| formula | symmetry | case | method | remark | result | measured |
|---|---|---|---|---|---|---|
| trigonal Ga<sub>2</sub>Li<sub>2</sub>ScCa | P-3m1, #164 | +1.5% biaxial strain in the (0001) plane | DFT-r2SCAN | - | lattice constant a 4.599 Å; lattice constant c 6.944 Å; density 3.111 g/cm³; mean distance to the nearest neighbour 2.824 Å; shortest distance from Li to its first shell of neighbours 2.658 Å; longest distance from Li to its first shell of neighbours 3.342 Å | - |
| orthorhombic ZnLaSi | Pmmm, #47 | - | DFT-r2SCAN | - | lattice constant a 4.203 Å; lattice constant b 4.418 Å; lattice constant c 7.257 Å; density 5.727 g/cm³; mean distance to the nearest neighbour 2.692 Å | - |
| rhombohedral SnCdCl<sub>6</sub> | R-3, #148 | - | DFT-r2SCAN | - | lattice constant a 6.326 Å; lattice constant c 17.38 Å; density 3.671 g/cm³; mean distance to the nearest neighbour 2.483 Å | - |
| cadmoselite (cadmium selenide) | - | - | DFT-r2SCAN | - | lattice constant a 4.343 Å; lattice constant c 7.084 Å; density 5.492 g/cm³; mean distance to the nearest neighbour 2.657 Å; shortest distance from Se to its first shell of neighbours 2.657 Å; longest distance from Se to its first shell of neighbours 2.663 Å | a = 4.3, c = 7.01 Å (wurtzite, 300 K), density = 5.66 g/cm³ |
| monoclinic TaVGe<sub>4</sub> | C2/m, #12 | - | DFT-r2SCAN | - | lattice constant a 8.974 Å; lattice constant b 3.320 Å; lattice constant c 6.645 Å; density 9.432 g/cm³; mean distance to the nearest neighbour 2.683 Å; β of the conventional cell 111.7 ° | - |
| orthorhombic GaZnTiMg | Pmmm, #47 | - | DFT-r2SCAN | - | lattice constant a 3.823 Å; lattice constant b 4.011 Å; lattice constant c 4.173 Å; density 5.380 g/cm³; mean distance to the nearest neighbour 2.770 Å | - |
| FePd | I41/amd | - | DFT-r2SCAN | - | lattice constant a 3.759 Å; lattice constant c 7.789 Å; density 9.792 g/cm³; mean distance to the nearest neighbour 2.658 Å; shortest distance from Fe to its first shell of neighbours 2.658 Å; longest distance from Fe to its first shell of neighbours 2.706 Å | - |
| orthorhombic MoS<sub>3</sub> (molybdenum trisulfide) | Imma, #74 | - | DFT-r2SCAN | - | lattice constant a 6.830 Å; lattice constant b 8.056 Å; lattice constant c 5.608 Å; density 4.136 g/cm³; mean distance to the nearest neighbour 2.237 Å; shortest distance from Mo to its first shell of neighbours 2.324 Å | - |
| orthorhombic SrBa<sub>2</sub>O<sub>3</sub> | Immm, #71 | - | DFT-HSE06 | - | lattice constant a 3.811 Å; lattice constant b 5.411 Å; lattice constant c 11.53 Å; density 5.729 g/cm³; mean distance to the nearest neighbour 2.654 Å | - |
| tetragonal AuVTi<sub>2</sub> | P4<sub>2</sub>/mmc, #131 | - | DFT-r2SCAN | - | lattice constant a 5.004 Å; lattice constant c 4.982 Å; density 9.149 g/cm³; mean distance to the nearest neighbour 2.551 Å | - |
| monoclinic CaSbO<sub>2</sub>Cl | P2<sub>1</sub>/m, #11 | -2% biaxial strain in the (001) plane | DFT-r2SCAN | - | lattice constant a 6.323 Å; lattice constant b 3.941 Å; lattice constant c 7.737 Å; density 4.087 g/cm³; mean distance to the nearest neighbour 2.211 Å; shortest distance from O to its first shell of neighbours 1.965 Å | - |
| cubic FeBaO<sub>3</sub> | Pm-3m, #221 | +1.2% biaxial strain in the (111) plane | DFT-r2SCAN | - | lattice constant a 3.964 Å; density 6.433 g/cm³; mean distance to the nearest neighbour 2.143 Å; shortest distance from Fe to its first shell of neighbours 1.982 Å; longest distance from Fe to its first shell of neighbours 1.982 Å; strain normal to the (111) plane -0.559 % | unstrained FeBaO3 (cubic perovskite, Pm-3m): a = 3.97 Å (powder); unstrained FeBaO3 (perovskite type): density = 6.303 g/cm³ (X-ray cell volume) |
| tetragonal InAg<sub>2</sub>Lu | I4/mmm, #139 | - | DFT-PBEsol | doubtful: the k-mesh, or the interpolation on it, may be too coarse | lattice constant a 4.782 Å; lattice constant c 6.884 Å | - |
| orthorhombic ZrSc<sub>3</sub> | Pmm2, #25 | - | DFT-r2SCAN | - | lattice constant a 3.291 Å; lattice constant b 5.137 Å; lattice constant c 5.746 Å; density 3.866 g/cm³; mean distance to the nearest neighbour 3.189 Å | - |
| orthorhombic BiPO<sub>4</sub> (bismuth phosphate) | Cmcm, #63 | at 4 GPa | DFT-r2SCAN | - | lattice constant a 6.918 Å; lattice constant b 6.294 Å; lattice constant c 7.090 Å; density 6.539 g/cm³; mean distance to the nearest neighbour 1.675 Å; shortest distance from O to its first shell of neighbours 1.532 Å | BiPO4 (P21/m) at ambient pressure: density = 6.323 g/cm³ |
| monoclinic SnCu<sub>2</sub>Te<sub>3</sub> | Cm, #8 | - | DFT-r2SCAN | - | lattice constant a 7.484 Å; lattice constant b 12.98 Å; lattice constant c 4.363 Å; density 6.060 g/cm³; mean distance to the nearest neighbour 2.610 Å; mean distance from Sn to its 4 nearest neighbours 2.825 Å | SnCu2Te3 (cubic, F-43m): density = 6.29 g/cm³ (X-ray density from lattice parameters) |